Calculations on the neutral N vacancy (VN) (next to 4 Ta and 2 W) in WTaN$_2$ (Pmm2) (32-atom cell) with PBEsol yield a N(E) within ~0.4 eV of E$_F$ of 0.348 states/eV per atom.
With SevenNet-l3i5 (machine-learned potential), we obtain for Ga$_2$In$_3$P$_4$As (R3m) a lowest q = 0 optical phonon frequency ν$_{opt}$ (minus sign if imaginary) of 46.43 cm^-1.
Calculations on a neutral S antisite on the Sn site (SSn) in SnTiS$_3$Se (P3m1) (24-atom cell) with PBE+D2 yield a calculated gap between the highest occupied and lowest unoccupied levels of 0.000 eV.
Calculations on S-site Cl (ClS) (site 1 of 5) in a sheet of Sn$_4$TiS$_{10}$ (10% Cl) with r2SCAN yield an electron work function of 5.4 eV.
Calculations on In$_4$CdMgO$_8$ (F$\bar{4}$3m) with SevenNet-0+D3(BJ) (machine-learned potential) yield an incompressibility of 131 GPa.
With PW91, we obtain for the (110) surface of Fe2RhCo (P4/mmm) (6.1 Å film) a net magnetization of 2.2 μB/atom.
Experimentally, MgO (Fm-3m) has a mean surface energy of 1 J/m² (298 K, in vacuum or inert gas). Calculations on the (10$\bar{1}$0) surface of h-MgO (P6$_3$/mmc) (9.1 Å film) with rSCAN (remark: doubtful: it includes the strain energy of another functional's geometry) yield a specific surface energy of 1.2 J/m².
In experiments on SiO2 (P42/mnm), the volume is 7.75 Å³/atom (diffraction). With MACE-MPA-0+D3(BJ) (machine-learned potential), we obtain for rutile-type SiO$_2$ a volume per atom of 8 Å³ per atom.
Calculations on the neutral N vacancy (VN) in Ca$_2$NBr (R$\bar{3}$m) (under +2.25% of biaxial strain in the (0001) plane (on the ordered crystal's own axes), 28-atom cell) with PBE+D4 (remark: doubtful) yield a calculated maximum gap around the Fermi energy of 0.969 eV.
In experiments on bulk BAs (F-43m), the smallest direct gap is 4.12 eV (298 K, ellipsometry). With HSE06@PBE, we obtain for the (110) surface of cubic BAs (F-43m) (15.3 Å film) a calculated smallest direct gap of 2.297 eV.
In the lab, the (001) surface of Ni (Fm-3m) shows a work function of 5.22 eV ((001) face). Calculations on the (001) surface of face-centered cubic Ni (6.9 Å film) with PBEsol yield an electron work function of 5.0 eV.
Calculations on the (010) surface of FeCrB$_2$ (Pmc2$_1$) (4.1 Å film) with PET-OMat-S (machine-learned potential) yield a specific surface energy of 3.1 J/m².